Calculated properties

formula, symmetry, case, theory, remark, result, experiment
CoNiCu2, Pmm2, +0.5% uniaxial strain along [001], r²SCAN, -, density of states within about 0.2 eV of the Fermi level 0.667 states/eV per atom; mean Fermi velocity 3.708 10⁵ m/s; spin polarisation near the Fermi level -48.64 %; largest spin moment on one atom 1.973 μB, -
Pt2Ni2SiGe3, Pm, +0.5% uniaxial strain along [001], PBEsol, -, longest distance from Pt to its first shell of neighbours 2.916 Å; mean transverse strain -0.177 %, -
TaCd3, Pm-3m, -1% biaxial strain in the (001) plane, PBE, -, "density of states within about 0.2 eV of the Fermi level 0.386 states/eV per atom; mean Fermi velocity 5.134 10⁵ m/s; energy relative to the unstrained cell 2.108 meV/atom; mean in-plane stress, positive in tension -1.520 GPa", -
LiAlSn2O6, R3, +2.4% biaxial strain in the (0001) plane, PBEsol, -, electron effective mass 0.28 electron masses, -
indium nitride, -, +3% biaxial strain in the (0001) plane, PBEsol, -, lattice constant a 3.637 Å; lattice constant c 5.561 Å; density 6.716 g/cm³; mean distance to the nearest neighbour 2.175 Å; shortest distance from In to its first shell of neighbours 2.175 Å; longest distance from In to its first shell of neighbours 2.185 Å, "unstrained InN (wurtzite, P63mc): a = 3.54 Å (298 K), density 6.88 g/cm³ (300 K)"
lead iodide, -, nanosheet, r²SCAN, -, mean in-plane Young's modulus of the sheet 14.63 N/m, -
InGaSSe, P3m1, +3.6% biaxial strain in the (0001) plane, r²SCAN+D4, -, "energy relative to the unstrained cell 20.64 meV/atom; mean in-plane stress, positive in tension 3.390 GPa", -
tetragonal PbTiO3, P4mm, -, PBEsol, -, volume 12.6 Å³ per atom, "volume 12.68 Å³/atom (298 K, diffraction)"
Bi2TaSbO8, Cm, +1.5% biaxial strain in the (010) plane, PBEsol, -, "hole mass (harmonic mean over directions) 1.436 m_e; energy relative to the unstrained cell 1.712 meV/atom; mean in-plane stress, positive in tension 1.559 GPa", -
MnSiO4, Cmmm, -, PBE, -, lattice constant a 6.164 Å; lattice constant b 6.185 Å; lattice constant c 2.756 Å; density 4.647 g/cm³; mean distance to the nearest neighbour 1.815 Å; shortest distance from Mn to its first shell of neighbours 1.872 Å, -
Na4Mn4PAs3, Pmm2, -, PBEsol, -, volume 17.2 Å³ per atom, -
HfTiN2, P4/mmm, -, LAK, -, volume 10.9 Å³ per atom, -
14H-SiC, P3m1, -, PBE, -, formation energy -0.27 eV per atom, SiC (phase not stated): formation enthalpy -65.29 kJ/mol (298.15 K)
ScLaBiAlO6, R3, -, SevenNet-l3i5 (machine-learned potential), without LO-TO splitting, highest zone-center phonon 591 cm⁻¹, -
CrMoO6, P4212, -, LDA, -, formation energy -1.94 eV per atom, -
Re4Se5Te3, P3m1, on the lattice of W4Se5Te3, LDA, doubtful, magnetic moment 0.01 μB per atom, -
Ga4TeSe3, P-3m1, -, r²SCAN+D3(BJ), -, volume 26.0 Å³ per atom, -
Fe4Co3Pd, Im-3m, "+3% uniaxial strain along [111], other dimensions held", SevenNet-l3i5 (machine-learned potential), -, "energy relative to the unstrained cell 9.784 meV/atom; uniaxial stress, positive in tension 8.275 GPa", -
KLaSn2O6, Fm-3m, -, PBEsol, -, volume 13.3 Å³ per atom, -
Cu4TiS4, I-42m, -, PBEsol, -, calculated band gap 1.41 eV, -
Al4GeO8, C2/m, -, PBEsol, -, mean distance from the Al site to its first shell of neighbours 1.863 Å, -
NbGe, Fm-3m, -, SevenNet-0 (machine-learned potential), -, elastic constant C11 283.7 GPa; elastic constant C12 70.14 GPa; elastic constant C44 -4.69 GPa, -
CrTiCN, Cm, +1.2% uniaxial strain along [010], PBE, -, magnetic moment 0.00 μB per atom, -
Cs3NiF5, P4/mbm, -, PBE+U, -, magnetic moment 0.22 μB per atom, -